{"compound": "GeSi2C2Sn", "space_group": "Imm2", "method": "MACE-MPA-0 (machine-learned potential)", "volume [Å³/atom]": 15.2}
{"compound": "LaScO3", "space_group": "P3m1", "lab value": "LaScO3 (Pnma): volume = 13.31 Å³/atom (diffraction)", "method": "SCAN", "volume [Å³/atom]": 13.8}
{"compound": "Ba2RuNbO6", "space_group": "Fm-3m", "method": "revPBE", "volume [Å³/atom]": 13.8}
{"compound": "Cd6HgSeTe6", "space_group": "Cm", "method": "PET-OMAD-S (machine-learned potential)", "volume [Å³/atom]": 33.4}
{"compound": "CuSb2GaTe5", "space_group": "P3m1", "method": "rVV10", "volume [Å³/atom]": 29.4}
{"compound": "TaP", "space_group": "P-6m2", "system": "biaxially strained by -2.25% in the (11-20) plane", "method": "PW91", "volume [Å³/atom]": 15.6}
{"compound": "Zr3AlC2 MAX phase", "space_group": "P63/mmc", "method": "DFT (PBE)", "volume [Å³/atom]": 16.0}
{"compound": "RuPdIr2Si8", "space_group": "P2/m", "system": "at a pressure of 2.5 GPa", "method": "PET-OMAD-S (machine-learned potential)", "volume [Å³/atom]": 15.0}